Computed values

PBEsol+U run on HgTiO3 [Imma] finished: calculated electronic band gap = 1.27 eV
GW (G0W0@PBE) run on hexagonal molybdenum ditelluride, +1% equibiaxial strain in (0001) finished: calculated electronic band gap = 0.93 eV; vs experiment: unstrained MoTe2 (2H, P63/mmc): band gap 0.88 eV (300 K, infrared measurement at ambient conditions)
DFT (LDA) run on O₁₀Ta₃V [No. 6] finished: calculated density = 5.645 g/cm3, average nearest-neighbor distance ⟨d_NN⟩ = 1.806 Å, unit-cell parameter a = 5.521 Å, unit-cell parameter b = 3.459 Å, cell length c = 11.61 Å, ∠(a, c) of the conventional cell = 91.23 deg
PET-OMat-S (machine-learned potential) run on Ru2Co2Cu3Al7 [P4mm] finished: polycrystalline shear modulus in the Voigt-Reuss-Hill approximation = 70.86 GPa, E_Hill = 183.5 GPa, C11 = 208.3 GPa, C12 = 114.9 GPa, C13 = 122.0 GPa, C33 = 204.4 GPa